We ran r2SCAN on UScO4 (C2/c, No. 15) and found that its calculated energy gap is 0.59 eV.
We ran HSE06 on VTaH2Se4 (P-6m2, No. 187) and found that its calculated energy gap is 1.50 eV.
When Nb2CCl2 (R-3m) is calculated with HSE06, the calculated energy gap is 0.00 eV. As measured, Nb2CCl2 (MXene) has a band gap of 0 eV (a metal, no gap).
We ran HSE06 on AgCsSe (I4/m, No. 87) and found that its calculated energy gap is 2.43 eV.
We ran GW (G0W0@r²SCAN) on GaOF (Pmmn, No. 59) and found that its calculated energy gap is 6.17 eV.
When HgTl4SeS2 (Ibam, No. 72) is calculated with r²SCAN+rVV10, the calculated energy gap is 0.34 eV.
We ran r²SCAN+rVV10 on HgAg2O2 (P43212, No. 96) and found that its calculated energy gap is 0.69 eV.
We ran HSE06 on Lu2CoRhO6 (P21/c) and found that its calculated energy gap is 2.70 eV.
We ran r2SCAN on Mn3Co3B2C (P-62m) and found that its calculated energy gap is 0.00 eV.
We ran r2SCAN on PdTl2Se2 (Pbam, No. 55) and found that its calculated energy gap is 0.00 eV.
We ran HSEsol on AuAgRb2Br6 (C2/m, No. 12) and found that its calculated energy gap is 1.52 eV.
When PdBaTe2 (Cmcm, No. 63) is calculated with HSE06, the calculated energy gap is 0.18 eV.
We ran HSE06 on α-BiB3O6 and found that its calculated energy gap is 5.42 eV. In the lab, it shows a band gap of 4.55 eV (single crystal).
When KNa5O3 (P3m1) is calculated with an optimally tuned hybrid, the calculated energy gap is 4.01 eV.
When AgK3Cs2As2 (C2221, No. 20) is calculated with HSE06 with spin-orbit coupling, the calculated energy gap is 0.94 eV.
We ran r²SCAN+U on Co2CsF7 (P4/mmm, No. 123) and found that its calculated energy gap is 2.49 eV.
When KCs2P (Pmmn, No. 59) is calculated with DD-RSH-CAM with spin-orbit coupling, the calculated energy gap is 1.29 eV.
We ran r2SCAN on Ru2ZrMg (Fm-3m, No. 225) and found that its calculated energy gap is 0.00 eV.
When NiThSb (P-62m, No. 189) is calculated with r2SCAN, the calculated energy gap is 0.00 eV.
We ran HSE06 on ilmenite AgSbO3 and found that its calculated energy gap is 1.79 eV. In experiments on it, the band gap is 2.5 eV (ilmenite, ceramic, 300 K, spectroscopic ellipsometry).
We ran r²SCAN0 on CaSiF6 (R-3m, No. 166) and found that its calculated energy gap is 11.60 eV.
We ran DD-RSH-CAM on BeB2C2 (Cc, No. 9) and found that its calculated energy gap is 2.36 eV.
We ran HSE06 on LiCaVO4 (Cc) and found that its calculated energy gap is 5.43 eV.
When PtO2 (Pa-3, No. 205) is calculated with r²SCAN+rVV10, the calculated energy gap is 0.10 eV. In experiments on PtO2 (P-3m1), the band gap is 1.3 eV (film, optical).
We ran HSE06 on Tl2PtI4Cl2 (P21/c) and found that its calculated energy gap is 1.44 eV.
When CuMgI3 (P-3m1) is calculated with HSE06, the calculated energy gap is 3.11 eV.
When VAlSrBaO6 (F-43m, No. 216) is calculated with HSE06, the calculated energy gap is 2.61 eV.
We ran HSE06 on CdLa2O2Se2 (P42/nmc, No. 137) and found that its calculated energy gap is 3.03 eV. When CdLa2O2Se2 (P42/nmc) is measured, the band gap is 3.3 eV (tetragonal, approximate).
We ran HSE06 with spin-orbit coupling on 2H-MoTe2 and found that its calculated energy gap is 1.15 eV. When it is measured, the band gap is 1.0 eV (2H, indirect, bulk).
When Hf3Ge2B4 (P-6m2, No. 187) (no spin) is calculated with PBE, the calculated energy gap is 0.00 eV.
We ran HSEsol on Rb2SbCl6 (I41/amd, No. 141) and found that its calculated energy gap is 0.89 eV.
When CrSi2O5 (Imma, No. 74) is calculated with r²SCAN+U, the calculated energy gap is 3.60 eV.